r²SCAN run on Ba₇Ca₂ (P-31m) finished: dNN(Ba–Ca) = 4.32 Å, shortest Ba–Ba bond length = 4.35 Å
r²SCAN run on Ti₃Ni₂Zn (P4/mmm) finished: net magnetic moment μ = 0.0 μB per atom
r²SCAN run on Sc₄Mg₃In (R-3m) finished: plasma frequency = 2.90 eV, root mean square (RMS) electron velocity on the Fermi surface = 2.72 ×10⁵ m/s, λ × ρ0 = 17.6 ×10⁻¹⁶ Ω m², plasma frequency along the direction where it is lowest = 2.88 eV, ħω_p (max) = 2.90 eV, ρ × λ (best axis) = 17.3 ×10⁻¹⁶ Ω m²
r²SCAN run on Y₄Sc₃S₈ (C2/m) finished: unscreened Drude plasma frequency ħω_p = 4.35 eV, minimum unscreened plasma energy over polarizations = 4.24 eV, energy of the lowest plasmon mode = 2.24 eV, above-plasmon transparency window width = 1.02 eV, plasmonic quality factor −ε1/ε2 at 633 nm = 1.2, solar absorptance of an opaque sample = 42 %
r²SCAN+rVV10 run on C₁₅H₁₄N₄O (P2₁) finished: effective electron mass in the b direction = 3.0 m_0, effective mass mn* for electrons 13° away from [101] = 6.3 m_0, effective mass mn* for electrons 15° away from [10−1] = 33 m_0
r²SCAN with spin–orbit coupling run on AgPS (Pnma) finished: energy separation of the spin-split valence bands = 0.00 meV, α (VB spin splitting) = 0.00 eV Å, energy separation of the spin-split conduction bands = 0.00 meV, spin-splitting coefficient α for conduction electrons = 0.00 eV Å
r²SCAN+rVV10 run on C14H12CdN4O5S2 (C2/c) finished: intralayer electron effective mass = 13 m_0, electron effective mass for density of states calculations = 11 m_0, electron effective density of states (Nc) at room temperature = 8.5e+20 cm⁻³, energy separation to the next conduction band = 0.00 eV, hole effective mass = 20 m_0, hole effective mass parallel to the layers = 13 m_0
r²SCAN run on Ca₂Pd₄AgGa₃ (P-4m2) finished: R at λ = 450 nm = 53 %, R at λ = 550 nm = 67 %, R at λ = 633 nm = 70 %, R at λ = 650 nm = 70 %
r²SCAN run on Y₃Rh₂Sn₄ (C2/m) finished: (ρλ)_max (worst transport axis) = 43.7 ×10⁻¹⁶ Ω m²
r²SCAN+rVV10 run on BaTbAgTe3 (Cmcm) finished: formation energy per atom = -1.5 eV/atom
r²SCAN+rVV10 run on Rb₂HoGaI₆ (R-3) finished: hole eff. mass (ab plane) = 1.2 m_0, effective mass of holes in the c direction = 1.3 m_0
r²SCAN run on Pd₃In (Pmmn) finished: formation energy per atom = -0.5 eV/atom; vs expt.: Pd3In (I4/mmm): formation enthalpy = -212.6 kJ/mol (powder, 320 K, liquid-tin solution calorimetry)
r²SCAN run on Sr₅MgGa₄ (P4/mmm) (remark: metallic, and in good metals electrons carry most of the heat) finished: ratio of bulk to shear moduli (K/G) = 1.42, speed of sound (longitudinal) = 3.80 km/s, sound velocity vT (shear mode) = 2.29 km/s, Debye sound velocity vD = 2.53 km/s, Debye characteristic temperature = 241 K, minimum lattice thermal conductivity = 0.48 W/m·K
r²SCAN+rVV10 run on Na₃Pu₂HfSe₆ (C2/m) finished: (ρλ)_max (worst transport axis) = 390 ×10⁻¹⁶ Ω m², transport spin polarization = 100 %
r²SCAN run on Ho₂Zn(SO₄)₂(TeO₃)₂ (P-1) finished: ΔE(VB1–VB2) = 0.37 eV
r²SCAN with spin–orbit coupling run on ZnGaAlTe₂Se₂ (P1) finished: r²SCAN bandgap including SOC = 1.78 eV
r²SCAN+rVV10 run on Ba2UCd2As4 (C2/m) finished: average QTAIM atomic volume of Ba = 28.1 Å³, average QTAIM atomic volume of U = 22.1 Å³, average QTAIM atomic volume of Cd = 20.2 Å³, average QTAIM atomic volume of As = 32.6 Å³
r²SCAN+U run on Ca₂HfMoO₆ (P2₁/c) finished: atomic volume = 12 Å3/atom
r²SCAN run on BaNi₂Ga (P6₃/mmc) finished: formation energy per atom = -0.3 eV/atom
r²SCAN run on YIrF₇ (P2₁/c) finished: shear modulus = 31.2 GPa, Young's modulus E = 78.9 GPa, Poisson's coefficient ν = 0.26, mass density = 5.40 g/cm³, bulk modulus under hydrostatic loading = 53.9 GPa, universal elastic anisotropy index = 2.4
r²SCAN shifted to the HSE06 gap run on Na2MgThS4 (P2/m) finished: principal refractive index at 589 nm (axis inclined 29° to c) = 2.22, nb(589 nm) = 2.34, principal refractive index at 589 nm (10° from a) = 2.36
r²SCAN run on TiCu (P4mm) finished: DOS at the Fermi level = 0.62 per eV per atom
HSE run on CsBaP₃ (C2/m) finished: computed bandgap = 1.3 eV
r²SCAN run on ordered AgIn₁.₅Ga₄.₅ (Immm) finished: formation energy per atom = 0.1 eV/atom
r²SCAN run on LiCrZrS₄ (Imma) finished: valence-band separation Ev1 − Ev2 within the VBM spin channel = 0.00 eV
r²SCAN run on LaMgPd₂ (Pmmn) finished: lightness (L*) = 76, a* value = 9, CIE b* = 7, chroma C* = 12
r²SCAN run on Y₂CoP (P2₁/m) finished: avg. Bader charge (Y) = 1.55 e, avg. Bader charge (Co) = -1.32 e, avg. Bader charge (P) = -1.79 e
HSE run on Ba3(Te2O5)(TeO3)Br2 (Pnma) finished: computed smallest direct gap = 4.60 eV, computed Eg (with SOC) = 4.44 eV, computed smallest direct gap including spin–orbit coupling (SOC) = 4.56 eV
r²SCAN+rVV10 shifted to the HSE06 gap run on Rb6GeCl8 (R-3) finished: static refractive index n(0) = 1.69, ε_inf = 2.85, n at 589 nm = 1.72, static electronic birefringence = 0.001, birefringence at a wavelength of 589 nm = 0.001, νd = 29
r²SCAN+rVV10 run on Sn₅Se₄ (P2₁/c) finished: atomic volume = 29 Å3/atom
r²SCAN run on AgMnNpS₄ (Imma) finished: avg. Bader charge (Ag) = 0.47 e, avg. Bader charge (Mn) = 1.33 e, avg. Bader charge (Np) = 2.03 e, avg. Bader charge (S) = -0.96 e
r²SCAN run on La₂Rh₂Al₃ (C2/m) finished: average QTAIM atomic volume of La = 23.5 Å³, average QTAIM atomic volume of Rh = 29.7 Å³, average QTAIM atomic volume of Al = 13.3 Å³